DFT-HSE06 predicts that KAlSnPbO6 in No. 146 has an average volume per atom of 13 Å3/atom.
DFT-PBEsol predicts that Hf2Co2Cu in No. 127 has a stiffness matrix element C33 of 206.4 GPa, a stiffness matrix element C44 of 70.53 GPa, a Hill-averaged Poisson ratio of 0.378, a vL (polycrystal) of 4.300 km s⁻¹, an isotropic aggregate VS of 1.903 km s⁻¹ and an elastic Debye temperature θD of 260.9 K.
DFT-HSE06 predicts that FrK2Cu3Sb2 in No. 166 has a calculated minimum direct band gap of 1.724 eV.
DFT-HSE06 predicts that Sn2Te3 in P1 has a unit-cell parameter a of 6.502 Å, a b-axis lattice constant of 6.582 Å, a lattice parameter c of 9.437 Å, a ρ_calc of 6.134 g/cm3, a mean nearest-neighbour distance of 2.878 Å and a minimum first-shell distance around Sn of 2.925 Å.
DFT-HSE06 predicts that Rb2CuRhF6 in No. 225 has a formation energy per atom of -2.2 eV/atom.
rev-vdW-DF2 predicts that SnCdSSe in No. 6 has a mean density of states in a window of roughly ±0.2 eV centred on EF of 0.089 states/eV per atom.
DFT-PBEsol predicts that BaSiOSe2 in P212121 has a calculated energy gap of 2.9 eV.
SCAN gives Al2Ga2S5Se in C2 (-1.5% biaxial strain in the (001) plane) a calculated energy gap of 1.4 eV.
DFT-r2SCAN predicts that CdMg7S6Se2 in No. 156 (under biaxial strain of +2% in the (0001) plane) has an orientationally averaged effective hole mass (harmonic average) of 0.738 m_e, a strain energy of 5.899 meV per atom and an average of the two in-plane principal stresses (tension taken as positive) of 2.001 GPa.
DFT-r2SCAN gives TaAs in No. 109 (sheared by +5.4% between the [110] and [001] axes) a strain energy of 14.40 meV per atom and a shear stress of 5.121 GPa.
As measured, Ni2CuSn (Fm-3m) has a volume of 13.05 Å³/atom (diffraction). PET-OMat-S (machine-learned potential) gives Ni2CuSn in No. 225 an average volume per atom of 13 Å3/atom.
r²SCAN+D3(BJ)-ATM gives Lu2Si2O7 in C2/m (at 3 GPa) an orientationally averaged effective hole mass (harmonic average) of 2.649 m_e.
r²SCAN+rVV10 predicts that Co3Zn4 in No. 166 has a magnetic moment of 0.7 Bohr magnetons per atom.
DFT-HSE06 gives FeCo2Ni9 in No. 123 (remark: doubtful: the cells may be in different spin or electronic states, so their differences needn't come from the stated change) a magnetic moment of 1.2 Bohr magnetons per atom.
DFT-r2SCAN gives Pb4SnSe3Te2 in R3m (-0.75% biaxial strain in the (11-20) plane) a lattice parameter c of 54.06 Å, a ρ_calc of 7.761 g/cm3, a mean nearest-neighbour distance of 3.099 Å, a minimum first-shell distance around Sn of 3.014 Å, a longest center-to-vertex distance in the Sn coordination polyhedron of 3.057 Å and a relative change in the (11-20) interplanar spacing of 0.535 %.
HSE06+BSE gives Mg2InSbO6 in No. 146 (-1% axial strain in the [0001] direction) a spectral reflectance at 589 nm of 11.07 % and a real refractive index (589 nm) of 1.997.
SOGGA predicts that CdZrO3 in No. 62 (remark: doubtful) has an orientationally averaged effective hole mass (harmonic average) of 4.148 m_e.
SevenNet-0+D3(BJ) (machine-learned potential) predicts that MgHg4S5 in No. 186 has a minimum optical phonon frequency ω_min at the Γ point (imaginary modes negative) of 10.72 1/cm.
DFT-PBEsol gives Sr2CuPd3P4 in P-4m2 (-3% biaxial strain in the (001) plane) an average volume per atom of 17 Å3/atom.
DFT-HSE06 predicts that InGa6Sb7 in No. 146 has a calculated energy gap of 0.6 eV.
DFT-r2SCAN gives FeSn8 in No. 189 a mean density of states in a window of roughly ±0.2 eV centred on EF of 0.630 states/eV per atom.
DFT-PBEsol predicts that NaBaTiBiO6 in No. 216 (under biaxial strain of +1% in the (001) plane) has a strain energy of 2.403 meV per atom and an average of the two in-plane principal stresses (tension taken as positive) of 3.131 GPa.
PET-OMAD-S (machine-learned potential) predicts that Pb5CdSeTe5 in No. 156 (under biaxial strain of -2.4% in the (0001) plane) has an average volume per atom of 31 Å3/atom.
As measured, BaO2 (I4/mmm) has a volume of 16.33 Å³/atom (diffraction). DFT-HSE06 predicts that tetragonal BaO2 has an average volume per atom of 17 Å3/atom.
rev-vdW-DF2 gives TaVSe4 in P2/m a magnetic moment of 0.2 Bohr magnetons per atom.
DFT-HSE06 gives Sc2LiCu2 in No. 139 a minimum optical phonon frequency ω_min at the Γ point (imaginary modes negative) of 106.8 1/cm.
rMS-RPBEl predicts that InC4Se2F2 in P-1 has a mean density of states in a window of roughly ±0.4 eV centred on EF of 0.088 states/eV per atom.
r²SCAN+D3(BJ) predicts that ZrS2O6 in P-3m1 has a unit-cell parameter a of 5.332 Å, a ρ_calc of 3.187 g/cm3 and a mean nearest-neighbour distance of 1.584 Å.
DFT-HSE06 gives Ba2AuO2F in No. 166 a calculated minimum direct band gap of 3.614 eV.
Experiment gives unstrained Fe2AlB2 (Cmmm) an ordered moment of 1.3 μB (for Fe, 8 K, neutron powder diffraction). DFT-PBEsol predicts that Fe2AlB2 in No. 65 (under biaxial strain of +2.4% in the (001) plane) has a mean density of states in a window of roughly ±0.2 eV centred on EF of 0.602 states/eV per atom, a spin polarization near the Fermi level of -8.54 %, a highest spin magnetic moment among all atomic sites of 1.079 μ_B, a strain energy of 14.29 meV per atom and an average of the two in-plane principal stresses (tension taken as positive) of 10.04 GPa.
DFT-PBEsol gives Y2CrRu2 in No. 71 a bulk modulus B of 134 GPa.
B1WC gives Mo4S6TeSe in No. 6 a calculated minimum direct band gap of 1.722 eV.